Calculated properties

With PBEsol, we obtain for Ag2MgHgAs2S6 (space group P1) an E_f of -0.34 eV atom⁻¹.

Calculations on Sc2InAl2N5 (space group R-3m) with PBE yield an E_f of -1.10 eV atom⁻¹.

With PBE, we obtain for KNaH2Te2 (space group Pm) an E_f of -0.42 eV atom⁻¹.

With PBEsol, we obtain for AuCu4In3 (space group P-6m2) an E_f of 0.20 eV atom⁻¹.

Calculations on Al2Pt (space group P4/mmm) with SCAN (remark: doubtful: it includes the strain energy of another functional's geometry) yield an E_f of -0.84 eV atom⁻¹. Experimentally, Al2Pt (Fm-3m) has a formation enthalpy of -252 kJ/mol (quoted from the de Boer and Pretorius compilations).

With r2SCAN, we obtain for WSe3 (space group Imma) (remark: doubtful: it includes the strain energy of another functional's geometry) an E_f of -0.10 eV atom⁻¹.

Calculations on Ge3P4 (space group P63/m) with PBE (remark: doubtful) yield an E_f of 0.24 eV atom⁻¹.

With LDA, we obtain for YScInN3 (space group P3m1) an E_f of -1.44 eV atom⁻¹.

With PET-OMAD-S (machine-learned potential), we obtain for NbMoAl10 (space group R-3) an E_f of -0.24 eV atom⁻¹.

Calculations on In3GaAlP5 (space group Cm) with PBE yield an E_f of -0.33 eV atom⁻¹.

With MS2, we obtain for PbSn2O3 (space group P21/m) (remark: doubtful: it includes the strain energy of another functional's geometry) an E_f of -1.23 eV atom⁻¹.

With PBE+U, we obtain for CsKMnF5 (space group C2/m) an E_f of -2.96 eV atom⁻¹.

Calculations on HfVN2 (space group P-6m2) with LDA yield an E_f of -1.67 eV atom⁻¹.

With rSCAN, we obtain for a sheet of NbSnS2Se2 (remark: doubtful: it includes the strain energy of another functional's geometry) an E_f of -0.69 eV atom⁻¹.

Calculations on Co4OsN4 (space group P-43m) with PBE (remark: doubtful: it includes the strain energy of another functional's geometry) yield an E_f of 0.39 eV atom⁻¹.

Calculations on Sb2Cr4O11 (space group C2/m) with PBE+U yield an E_f of -1.84 eV atom⁻¹.

Calculations on β-Sn3N4 with LDA yield an E_f of -0.01 eV atom⁻¹.

Calculations on Be5S4Te (space group I-4m2) with PBE yield an E_f of -0.85 eV atom⁻¹.

Calculations on RbInBr4 (space group P2_1/c) with PET-OMat-S (machine-learned potential) yield an E_f of -1.27 eV atom⁻¹.

Calculations on Pt2NiSi6 (space group Immm) with PBEsol yield an E_f of -0.47 eV atom⁻¹.

Calculations on LiMg14Hf (space group Amm2) with PBEsol yield an E_f of 0.05 eV atom⁻¹.

With PBE, we obtain for Ta6MnCoC8 (space group C2/m) (remark: doubtful: it includes the strain energy of another functional's geometry) an E_f of -0.22 eV atom⁻¹.

Calculations on BaAl2ZrO6 (space group P4/mmm) with PBE (remark: doubtful: it includes the strain energy of another functional's geometry) yield an E_f of -2.84 eV atom⁻¹.

Calculations on Rb2PbCdBr6 (space group P4/mmm) with AM05 yield an E_f of -1.34 eV atom⁻¹.

With PBE+U, we obtain for KAgCrF6 (space group Imma) an E_f of -2.54 eV atom⁻¹.

Calculations on Sr3Si2As4 (space group C2/c) with PBEsol+D3 (remark: doubtful: it includes the strain energy of another functional's geometry) yield an E_f of -0.94 eV atom⁻¹.

Calculations on YAlO3 (space group I4/mcm) with r2SCAN yield an E_f of -3.60 eV atom⁻¹. In the lab, YAlO3 (perovskite, Pnma) shows a formation enthalpy of -1813.4 kJ/mol (298 K).

Calculations on MgCrPCl (space group R3m) with PBE+D3(BJ) yield an E_f of -0.67 eV atom⁻¹.

Calculations on Ta2NbN3 (space group P3) with SevenNet-l3i5 (machine-learned potential) yield an E_f of -1.16 eV atom⁻¹.

Calculations on HfTa4C5 (space group R-3m) with r2SCAN (remark: doubtful: it includes the strain energy of another functional's geometry) yield an E_f of -0.84 eV atom⁻¹.

Calculations on 1T-ZrSe2 (space group P-3m1) with PBE+D3(BJ) yield an E_f of -1.34 eV atom⁻¹.

Calculations on Ti6BSnSi (space group P-6) with PET-OMat-S (machine-learned potential) yield an E_f of -0.52 eV atom⁻¹.